Simulation summary

When Cs<sub>2</sub>InGaF<sub>6</sub> (Fm-3m) is calculated with DFT (r2SCAN), the cell volume per atom is 18.9 Å³/atom. In the lab, KHgSb (P63/mmc) shows a band gap of 0.2 eV (roughly, an indirect gap, at 10 K, by angle-resolved photoemission, on a single crystal). We ran HSEsol on KHgSb (P6<sub>3</sub>/mmc) and found that its calculated E<sub>gap</sub> is 0.00 eV.